tetragonal Zr2VPdN (P4/mmm), N-site C, 1 of 6 replaced
functional: DFT-r2SCAN
remark: doubtful: differences from other cells or methods may come from unequal k-meshes, smearings or other settings
largest on-site spin moment: 1.108 Bohr magnetons

rhombohedral Sr2ScRuO6 (R-3)
functional: vdW-DF-C09
remark: not the ground state; doubtful: the moment doesn't fit the electron count, so bands are partly filled on this k-mesh
largest on-site spin moment: 1.673 Bohr magnetons
experimental value: Sr2ScRuO6 (P21/c): ordered moment 1.97 μB (for Ru, 3 K, neutron powder diffraction)

M-type GdTaO4 (C2/c), O-site F (4-fold site), 12.5% F-doped
functional: DFT-r2SCAN
largest on-site spin moment: 6.895 Bohr magnetons

SnGe14Si (R3m), neutral Ge vacancy (site 4 of 14), 48-atom cell
functional: WC
largest on-site spin moment: 0.000 Bohr magnetons

orthorhombic Sr3VN3 (Cmcm), neutral N self-interstitial, periodic cell with 28 atoms
functional: BLYP
remark: doubtful: differences from other cells or methods may come from unequal k-meshes, smearings or other settings
largest on-site spin moment: 0.327 Bohr magnetons

monoclinic MnFe3PdNi (Pm)
functional: HSE12s
remark: doubtful: a reported test of magnetic order or of stability may not show what is said of it
largest on-site spin moment: 4.142 Bohr magnetons

trigonal Ca2MnI6 (P-31m), 2D form, 1 ML
functional: DFT (LDA)
largest on-site spin moment: 4.293 Bohr magnetons

CrTi2ZrN4 (R3m), (11-20) surface, 7.6 Å film
functional: DFT-PBEsol
remark: doubtful: the result may have an error that comes from the set-up or the analysis
largest on-site spin moment: 1.889 Bohr magnetons

orthorhombic GdAlO3
functional: DFT-r2SCAN
largest on-site spin moment: 6.754 Bohr magnetons
experimental value: ordered moment 6.1 μB (for Gd, below 0.83 of the Néel temperature, neutron diffraction)

tetragonal MnN (I4/mmm), N-site P, 1 of 16 replaced
functional: DFT-HSE06
largest on-site spin moment: 3.835 Bohr magnetons

Cs2NaTiBr6, (110)-oriented film, about 8 Å thick, with chlorine in place of the outermost bromine
functional: DFT-HSE06
largest on-site spin moment: 0.898 Bohr magnetons

tetragonal K2FeGeTe4 (I-42m)
functional: MS-PBEl
largest on-site spin moment: 3.397 Bohr magnetons

tetragonal Fe2PdNi (I4/mmm), (100) face, film 7.2 angstroms in thickness
functional: HSEsol
largest on-site spin moment: 3.417 Bohr magnetons

rhombohedral NiO (R-3m)
functional: DFT-PBEsol
largest on-site spin moment: 1.306 Bohr magnetons
experimental value: ordered moment 1.94 μB (for Ni, 2 K, neutron powder diffraction)

monoclinic Ca5CoO6 (C2/m)
functional: SOGGA11
largest on-site spin moment: 2.571 Bohr magnetons

monoclinic Mg2VBr6 (C2/m)
functional: HSE06+D3(BJ)
largest on-site spin moment: 2.678 Bohr magnetons

orthorhombic Hf3VCN3 (Amm2)
functional: DFT-HSE06
largest on-site spin moment: 1.615 Bohr magnetons

hexagonal Mn2IrN (P-6m2), (11-20) face, film 11.9 angstroms in thickness
functional: DFT-r2SCAN
remark: doubtful
largest on-site spin moment: 3.585 Bohr magnetons

Na3Sr3La3OF17 (P1)
functional: DFT-PBEsol
largest on-site spin moment: 0.869 Bohr magnetons

stannite-type CuMn2InSe4 (I-42m)
functional: DFT (LDA)
largest on-site spin moment: 4.498 Bohr magnetons

orthorhombic TiBr2I (Cmcm), Ti-site Ni, 1 of 8 replaced
functional: rVV10
largest on-site spin moment: 1.244 Bohr magnetons

rhombohedral CuAlF6 (R-3)
functional: DFT-r2SCAN
largest on-site spin moment: 1.205 Bohr magnetons

orthorhombic GdNiO3 (Pnma), (100) face, film 5.5 angstroms in thickness
functional: HISS
largest on-site spin moment: 6.921 Bohr magnetons

tetragonal NaLi2CrO4 (I-42m)
functional: AM05
largest on-site spin moment: 0.887 Bohr magnetons